Calculated properties

formula & symmetry & case & theory & remark & result & experiment \\
\hline
hcp cadmium & - & - & LDA (VWN) & - & average DOS within approximately ±0.2 eV of the Fermi level 0.229 states/eV per atom; mean Fermi speed 13.16 10⁵ m/s; polarization-averaged intraband plasma energy 8.027 eV; intraband plasma frequency ω$_p$ (E ∥ ab) 7.709 eV; ħω_p,c 8.627 eV; direction-averaged ρλ 11.81 10⁻¹⁶ Ω m² & - \\
trigonal TaNbC$_2$ & P$\bar{3}$m1, trigonal & - & PBE & - & average DOS within approximately ±0.2 eV of the Fermi level 0.440 states/eV per atom; mean Fermi speed 4.238 10⁵ m/s & - \\
α-Ti & P63/mmc & -0.8% biaxial strain in the (0001) plane & r2SCAN & - & average DOS within approximately ±0.2 eV of the Fermi level 0.897 states/eV per atom; mean Fermi speed 2.994 10⁵ m/s; polarization-averaged intraband plasma energy 3.877 eV; intraband plasma frequency ω$_p$ (E ∥ ab) 3.775 eV; ħω_p,c 4.074 eV; direction-averaged ρλ 12.16 10⁻¹⁶ Ω m² & unstrained Ti (P63/mmc): plasma energy 2.52 eV (Drude fit by eye to infrared optical constants) \\
hexagonal Ta$_2$NbN$_3$ & P$\bar{6}$, hexagonal & - & rVV10 & doubtful & average DOS within approximately ±0.2 eV of the Fermi level 0.110 states/eV per atom & - \\
zinc-blende iron mononitride & - & - & r2SCAN & - & average DOS within approximately ±0.2 eV of the Fermi level 0.537 states/eV per atom; mean Fermi speed 4.101 10⁵ m/s & - \\
α-Zr & P63/mmc & +1.2% uniaxial strain along [11-20] & PBEsol & - & average DOS within approximately ±0.2 eV of the Fermi level 1.022 states/eV per atom; polarization-averaged intraband plasma energy 4.151 eV; direction-averaged ρλ 12.59 10⁻¹⁶ Ω m²; E$_{strained}$ − E$_{unstrained}$ 0.835 meV per atom; uniaxial stress σ (positive in tension) 0.920 GPa & - \\
ZrTaCN & P3m1 & - & AM05 & - & average DOS within approximately ±0.2 eV of the Fermi level 0.212 states/eV per atom; mean Fermi speed 5.165 10⁵ m/s & - \\
trigonal SrAl$_2$Ge$_2$ & P$\bar{3}$m1, trigonal & on the lattice of SrAl2Si2 & PBEsol & - & average DOS within approximately ±0.2 eV of the Fermi level 0.120 states/eV per atom; polarization-averaged intraband plasma energy 1.750 eV; ħω_p,c 1.110 eV; direction-averaged ρλ 79.53 10⁻¹⁶ Ω m²; bulk resistivity × MFP, basal plane 63.35 10⁻¹⁶ Ω m²; c-axis resistivity scaling figure of merit (ρ$_{0λ}$) 162.6 10⁻¹⁶ Ω m² & - \\
CaCu5-type LaCu$_5$ & P6/mmm, hexagonal & - & AM05 & - & average DOS within approximately ±0.2 eV of the Fermi level 0.661 states/eV per atom & - \\
tetragonal LaAgPb$_2$ & P4/nmm, tetragonal & on the lattice of LaAgSb2 & PBEsol+SOC & - & average DOS within approximately ±0.2 eV of the Fermi level 0.618 states/eV per atom & - \\
ZrMoN2 & P-6m2 & - & r2SCAN & - & average DOS within approximately ±0.2 eV of the Fermi level 0.350 states/eV per atom; mean Fermi speed 2.570 10⁵ m/s; polarization-averaged intraband plasma energy 2.783 eV; intraband plasma frequency ω$_p$ (E ∥ ab) 3.004 eV; ħω_p,c 2.277 eV; direction-averaged ρλ 19.70 10⁻¹⁶ Ω m² & - \\
cubic rhenium trioxide & - & -3% biaxial strain in the (111) plane & PBEsol & doubtful & average DOS within approximately ±0.2 eV of the Fermi level 0.210 states/eV per atom & - \\
AlB2-type TiB2 & P6/mmm & - & r2SCAN & - & average DOS within approximately ±0.2 eV of the Fermi level 0.123 states/eV per atom & - \\
trigonal TaNbN$_2$ & P$\bar{3}$m1, trigonal & - & LDA & - & average DOS within approximately ±0.2 eV of the Fermi level 0.187 states/eV per atom & - \\
CrB-type vanadium monoboride & - & - & r2SCAN & - & average DOS within approximately ±0.2 eV of the Fermi level 0.274 states/eV per atom; mean Fermi speed 4.117 10⁵ m/s; polarization-averaged intraband plasma energy 4.184 eV; direction-averaged ρλ 13.12 10⁻¹⁶ Ω m² & - \\
Nb3CN2 & I4/mmm & - & rev-vdW-DF2 & - & average DOS within approximately ±0.2 eV of the Fermi level 0.458 states/eV per atom & - \\
NaTl-type LiCd & Fd-3m & - & PBE & - & average DOS within approximately ±0.2 eV of the Fermi level 0.338 states/eV per atom; mean Fermi speed 10.13 10⁵ m/s & - \\
hexagonal ScC$_2$ & P6/mmm, hexagonal & - & PBE & - & average DOS within approximately ±0.2 eV of the Fermi level 0.353 states/eV per atom; mean Fermi speed 6.304 10⁵ m/s & - \\
hexagonal AgIn$_3$ & P$\bar{6}$m2, hexagonal & - & PBE+D3(BJ) & - & average DOS within approximately ±0.2 eV of the Fermi level 0.388 states/eV per atom & - \\
tetragonal HfNbTiN$_3$ & I4mm, tetragonal & - & LDA & - & average DOS within approximately ±0.2 eV of the Fermi level 0.335 states/eV per atom & - \\
RhRu5 & P-6m2 & - & r2SCAN & - & average DOS within approximately ±0.2 eV of the Fermi level 0.870 states/eV per atom; polarization-averaged intraband plasma energy 7.932 eV; intraband plasma frequency ω$_p$ (E ∥ ab) 8.196 eV; ħω_p,c 7.374 eV; direction-averaged ρλ 5.014 10⁻¹⁶ Ω m²; bulk resistivity × MFP, basal plane 4.838 10⁻¹⁶ Ω m² & - \\
B2 ScAg & Pm$\bar{3}$m, cubic & +3% uniaxial strain along [001], other dimensions held & PBE & - & average DOS within approximately ±0.2 eV of the Fermi level 0.893 states/eV per atom; mean Fermi speed 4.169 10⁵ m/s; polarization-averaged intraband plasma energy 4.711 eV; intraband plasma frequency ω$_p$ (E ∥ ab) 4.676 eV; ħω_p,c 4.781 eV; direction-averaged ρλ 10.89 10⁻¹⁶ Ω m² & - \\
orthorhombic MoWC & Pmn2$_1$, orthorhombic & - & revPBE & - & average DOS within approximately ±0.2 eV of the Fermi level 0.532 states/eV per atom & - \\
trigonal PtCu$_2$Al & P$\bar{3}$m1, trigonal & - & r2SCAN & - & average DOS within approximately ±0.2 eV of the Fermi level 0.396 states/eV per atom; mean Fermi speed 6.379 10⁵ m/s; polycrystalline shear modulus in the Voigt-Reuss-Hill approximation 68.26 GPa; Young's modulus E in the Hill approximation 180.6 GPa; second-order elastic constant C$_{11}$ 265.8 GPa; second-order elastic constant C$_{12}$ 131.1 GPa & - \\